Calculated properties

Crystal, Space group, Case, Functional, Result, experimental value
tetrarooseveltite (bismuth orthoarsenate), -, -, r2SCAN0, theoretical smallest valence-to-conduction band gap at the same k-point 5.641 eV, -
rhombohedral Bi2Te3, R-3m, "-3.6% uniaxial strain along [1-100], other dimensions held", HSE06+D3, "theoretical smallest valence-to-conduction band gap at the same k-point 0.753 eV; strain energy 10.00 meV atom⁻¹; uniaxial stress (+ tensile, − compressive) -2.747 GPa", unstrained Bi2Te3 (R-3m): smallest direct gap = 0.18 eV
AgIn3As2Te2, P-4m2, -, hybrid DFT (HSE06), theoretical smallest valence-to-conduction band gap at the same k-point 0.389 eV, -
Sn2Ge2SSe3, Pm, "+3% biaxial strain in (001), no Poisson relaxation", r2SCANh+SOC, theoretical smallest valence-to-conduction band gap at the same k-point 1.687 eV, -
Mg3Hg2ZnTe6, P3m1, -, TPSS, theoretical smallest valence-to-conduction band gap at the same k-point 0.415 eV, -
SiC (carborundum), P-6m2, "ε_[11-20] = -1%, uniaxial", ωB97X, theoretical smallest valence-to-conduction band gap at the same k-point 7.375 eV, "unstrained SiC (3C, F-43m): smallest direct gap = 6.0 eV (298 K)"
Ag2HgO4, I41/a, -, r2SCAN+D3(BJ)-ATM, theoretical smallest valence-to-conduction band gap at the same k-point 0.965 eV, -
CaSc2O4 (calcium scandium oxide), Fd-3m, -, v2-sregTM, theoretical smallest valence-to-conduction band gap at the same k-point 4.174 eV, -
monoclinic hafnium(IV) oxide, P21/c, at 6 GPa, hybrid DFT (HSE06), theoretical smallest valence-to-conduction band gap at the same k-point 5.879 eV, "HfO2 (monoclinic, P21/c) at ambient pressure: smallest direct gap = 5.61 eV (powder, 300 K, diffuse reflectance)"
FePTe, P21/c, keeping the FeAsTe lattice, hybrid DFT (HSE06), theoretical smallest valence-to-conduction band gap at the same k-point 1.926 eV, -
CdH4O2Br2, C2/m, keeping the MgH4O2Br2 lattice, hybrid DFT (HSE06), theoretical smallest valence-to-conduction band gap at the same k-point 4.796 eV, -
Cd3Hg2STe4, R3m, -, r2SCAN+rVV10, theoretical smallest valence-to-conduction band gap at the same k-point 0.190 eV, -